LiZr2RhIn2 (space group P4/mmm) was studied in r2SCAN, where its mean atomic volume equals 19.2 Å3/atom.
Ga3Sc2TlO9 (space group P6_3cm) was studied in r2SCAN, where its mean atomic volume equals 11.3 Å3/atom.
Within r2SCAN, LiN (space group Immm) is found to have a mean atomic volume of 9.2 Å3/atom.
Rh3InSnSe2 (space group R-3m) was studied in r2SCAN, where its mean atomic volume equals 18.8 Å3/atom.
SmTeF (space group P4/nmm) was studied in r2SCAN+rVV10, where its mean atomic volume equals 21.3 Å3/atom.
OsReTiSb (space group P4/nmm) was studied in r2SCAN+rVV10, where its mean atomic volume equals 15.6 Å3/atom.
SrPt5 (space group P6/mmm) was studied in r2SCAN, where its mean atomic volume equals 18.7 Å3/atom. Experimentally, it has a volume of 18.35 Å³/atom (diffraction).
CdInGaSe4 (space group I-4) was studied in r2SCAN+rVV10, where its mean atomic volume equals 26.7 Å3/atom.
Within r2SCAN, NaAu (space group P63/mmc) is found to have a mean atomic volume of 21.2 Å3/atom.
Within r2SCAN+U, Li2TiO3 (space group C2/c) is found to have a mean atomic volume of 8.6 Å3/atom.
PtLaSi3 (space group I4mm) was studied in r2SCAN+rVV10, where its mean atomic volume equals 18.2 Å3/atom.
Within r2SCAN, Hf6TcH (space group I-4m2) is found to have a mean atomic volume of 18.8 Å3/atom.